Computed values

With DFT (PBEsol), we obtain for CVW in I-4m2, #119 a heat of formation of -0.23 eV per atom.
Calculations on AgSn3 in P-3m1, #164 with PBE+D3(BJ) yield a V/N of 24.2 Å³/atom.
Calculations on graphite (C) in P63/mmc (+2.4% biaxial strain in the (0001) plane, other dimensions held) with r2SCAN+rVV10 yield an energy difference ΔE with respect to the unstrained lattice of 37.68 meV atom⁻¹ and an average in-plane stress (tensile positive) of 27.65 GPa.
Calculations on hcp Y in P63/mmc with DFT (PBEsol) yield an electronic DOS in a window of about ±0.2 eV centered on the Fermi energy of 1.944 states/eV per atom, a free-carrier plasma energy averaged over all directions of 4.149 eV, an ab-plane unscreened plasma frequency of 3.490 eV, a Drude plasma frequency for light polarized along c of 5.222 eV, an orientationally averaged ρλ figure of merit of 9.838 10⁻¹⁶ Ω m² and an in-plane ρλ product of 13.97 10⁻¹⁶ Ω m².
With DFT (PBEsol), we obtain for face-centered cubic aluminum an incompressibility of 83 GPa. As measured, it has a bulk modulus of 76 GPa (polycrystal, average value).
Calculations on CLu3Pb in Pm-3m, #221 with PET-OMAD-S (machine-learned potential) yield a V/N of 21.3 Å³/atom.
With DFT (PBE), we obtain for bcc tungsten a V/N of 16.2 Å³/atom. In the lab, W (Im-3m) shows a volume of 15.85 Å³/atom (298 K, diffraction).
With PBE0@PBE, we obtain for KF (potassium fluoride) in Fm-3m, #225 a calculated direct band gap of 9.248 eV. In experiments on it, the band gap is 10.7 eV (rocksalt).